With rSCAN, we obtain for TiRuCoGa (F-43m) (at 4 GPa) an average DOS within approximately ±0.2 eV of the Fermi level of 0.112 states/eV per atom.
Calculations on V2AlC MAX phase (P63/mmc) (-1% biaxial strain in the (11-20) plane) with PBEsol yield an average DOS within approximately ±0.2 eV of the Fermi level of 0.539 states/eV per atom, a strain energy of 3.067 meV atom⁻¹ and an average in-plane stress (tensile positive) of -4.267 GPa.
Calculations on Cu4Ti3 (I4/mmm) (ε_biax = -1% in the (001) plane) with r2SCAN+D3(BJ)-ATM yield an average DOS within approximately ±0.2 eV of the Fermi level of 0.404 states/eV per atom, a spin polarisation near the Fermi level of -3.88 % and a highest spin magnetic moment among all atomic sites of 0.403 Bohr magnetons. When unstrained Cu4Ti3 (I4/mmm) is measured, the ordered moment is 0.17 μB (single crystal, for Ti, 5 K, single-crystal neutron diffraction).
With rev-vdW-DF2, we obtain for WPd3 (P63/mmc) an average DOS within approximately ±0.2 eV of the Fermi level of 0.792 states/eV per atom.
Calculations on AuGeBi (P3m1) with r2SCAN yield an average DOS within approximately ±0.2 eV of the Fermi level of 0.447 states/eV per atom, an average band velocity magnitude at EF of 11.35 10⁵ m/s, a VRH shear modulus G of 7.86 GPa, an isotropic Young's modulus in the Voigt–Reuss–Hill (VRH) scheme of 22.29 GPa, an elastic tensor component C11 of 60.87 GPa and an elastic tensor component C12 of 35.22 GPa.
With BEEF-vdW, we obtain for SnAlTa6 (Pm-3) (fixed Ta6AlGe cell) an average DOS within approximately ±0.2 eV of the Fermi level of 1.304 states/eV per atom.
With optPBE-vdW, we obtain for B2Al3N3P2 (R3m) an average DOS within approximately ±0.2 eV of the Fermi level of 0.111 states/eV per atom.
Calculations on Al2AgRu3Ti2 (I-4m2) with r2SCAN yield an average DOS within approximately ±0.2 eV of the Fermi level of 0.369 states/eV per atom.
Calculations on RhLi3O4 (Cmmm) with vdW-DF2 (remark: not the ground state) yield an average DOS within approximately ±0.2 eV of the Fermi level of 0.135 states/eV per atom, a spin polarisation near the Fermi level of -30.77 % and a highest spin magnetic moment among all atomic sites of 0.872 Bohr magnetons.
Calculations on hexagonal CoMnGe (P63/mmc) (+3% axial strain along [11-20] at fixed cross-section) with PBEsol yield an average DOS within approximately ±0.2 eV of the Fermi level of 0.766 states/eV per atom, a spin polarisation near the Fermi level of -5.73 %, a highest spin magnetic moment among all atomic sites of 2.543 Bohr magnetons, a strain energy of 10.93 meV atom⁻¹ and an applied uniaxial stress (σ > 0 for tension) of 9.348 GPa. In the lab, CoMnGe (hexagonal Ni2In-type, P63/mmc) shows an ordered moment of 2.4 μB (for Mn, NMR).
Calculations on ZnSnBi2 (I-42d) with v2-sregTM yield an average DOS within approximately ±0.2 eV of the Fermi level of 0.076 states/eV per atom.
Calculations on Ga2Y4N (I4/mmm) with PBEsol yield an average DOS within approximately ±0.2 eV of the Fermi level of 0.500 states/eV per atom, a VRH shear modulus G of 36.00 GPa, an isotropic Young's modulus in the Voigt–Reuss–Hill (VRH) scheme of 93.65 GPa, an elastic tensor component C11 of 174.2 GPa, an elastic tensor component C12 of 27.65 GPa and an elastic tensor component C13 of 44.16 GPa.
Calculations on beta-Sn (I41/amd) (+1% uniaxial strain along [001], other dimensions held) with PBEsol yield an average DOS within approximately ±0.2 eV of the Fermi level of 0.472 states/eV per atom, an average band velocity magnitude at EF of 12.62 10⁵ m/s, a strain energy of 0.720 meV atom⁻¹ and an applied uniaxial stress (σ > 0 for tension) of 0.888 GPa.
Calculations on PdAl (Pm-3m) (on the lattice of PdCu) with LDA yield an average DOS within approximately ±0.2 eV of the Fermi level of 0.293 states/eV per atom and an average band velocity magnitude at EF of 10.76 10⁵ m/s.
Calculations on AgCu (Pm-3m) with PBEsol+SOC yield an average DOS within approximately ±0.2 eV of the Fermi level of 0.314 states/eV per atom.
With PBEsol, we obtain for Cu3SbS4 (P-43m) an average DOS within approximately ±0.2 eV of the Fermi level of 0.276 states/eV per atom, a VRH shear modulus G of 25.39 GPa, an isotropic Young's modulus in the Voigt–Reuss–Hill (VRH) scheme of 69.02 GPa, an elastic tensor component C11 of 103.6 GPa, an elastic tensor component C12 of 70.84 GPa and an elastic tensor component C44 of 34.05 GPa.
Calculations on RhPt3 (P63/mmc) with HISS+SOC yield an average DOS within approximately ±0.2 eV of the Fermi level of 0.959 states/eV per atom.
With BLYP, we obtain for rhenium triboride (R-3m) an average DOS within approximately ±0.2 eV of the Fermi level of 0.342 states/eV per atom.
Calculations on In4CuAu (P4/mmm) (ε_biax = +1% in the (110) plane) with LDA yield an average DOS within approximately ±0.2 eV of the Fermi level of 0.326 states/eV per atom, a strain energy of 0.890 meV atom⁻¹ and an average in-plane stress (tensile positive) of 1.042 GPa.
With PBEsol, we obtain for MgSc2Al (Fm-3m) an average DOS within approximately ±0.2 eV of the Fermi level of 0.659 states/eV per atom, an average band velocity magnitude at EF of 3.087 10⁵ m/s, a VRH shear modulus G of 44.40 GPa, an isotropic Young's modulus in the Voigt–Reuss–Hill (VRH) scheme of 109.4 GPa, an elastic tensor component C11 of 92.96 GPa and an elastic tensor component C12 of 55.62 GPa.
With LDA, we obtain for Re3S3SeTe2 (Cm) an average DOS within approximately ±0.2 eV of the Fermi level of 0.583 states/eV per atom and a highest spin magnetic moment among all atomic sites of 0.000 Bohr magnetons.
With MS0, we obtain for Cu4ZrIn (F-43m) an average DOS within approximately ±0.2 eV of the Fermi level of 0.565 states/eV per atom.
Calculations on HfNbW2C4 (Cmmm) with HSE06 yield an average DOS within approximately ±0.2 eV of the Fermi level of 0.319 states/eV per atom.
Calculations on Al4Pt (R-3m) with r2SCAN+SOC yield an average DOS within approximately ±0.2 eV of the Fermi level of 0.366 states/eV per atom.
With LDA, we obtain for CdAgY4 (P4/mmm) an average DOS within approximately ±0.2 eV of the Fermi level of 1.623 states/eV per atom.
With SCAN+rVV10, we obtain for Cu4Au (I4/m) an average DOS within approximately ±0.2 eV of the Fermi level of 0.285 states/eV per atom.
With PBEsol, we obtain for PbCdS2 (P4/mmm) an average DOS within approximately ±0.2 eV of the Fermi level of 0.156 states/eV per atom and an average band velocity magnitude at EF of 6.385 10⁵ m/s.
With LDA, we obtain for NiHfSrAs2 (I-4m2) (fixed SrTiNiAs2 cell) an average DOS within approximately ±0.2 eV of the Fermi level of 0.123 states/eV per atom.
Calculations on CdCu4Sc (F-43m) (ε_biax = -2.4% in the (110) plane) with r2SCAN yield an average DOS within approximately ±0.2 eV of the Fermi level of 0.475 states/eV per atom, a strain energy of 12.62 meV atom⁻¹ and an average in-plane stress (tensile positive) of -6.101 GPa.
Calculations on Zn2Ge2Bi3As (C2) with PBEsol yield an average DOS within approximately ±0.2 eV of the Fermi level of 0.082 states/eV per atom, a VRH shear modulus G of 21.14 GPa, an isotropic Young's modulus in the Voigt–Reuss–Hill (VRH) scheme of 55.30 GPa, a νH of 0.308, a longitudinal sound speed in the polycrystalline material of 3.283 km s⁻¹ and an isotropic aggregate VS of 1.728 km s⁻¹.
With HSE06, we obtain for ordered Hf0.75Zr0.25N (Pmm2) (fixed Hf3TiN4 cell) an average DOS within approximately ±0.2 eV of the Fermi level of 0.178 states/eV per atom.
Calculations on Al2CoY (Cmcm) (ε_[100] = +0.5%, uniaxial) with PBEsol yield an average DOS within approximately ±0.2 eV of the Fermi level of 0.770 states/eV per atom, a strain energy of 0.139 meV atom⁻¹ and an applied uniaxial stress (σ > 0 for tension) of 0.501 GPa.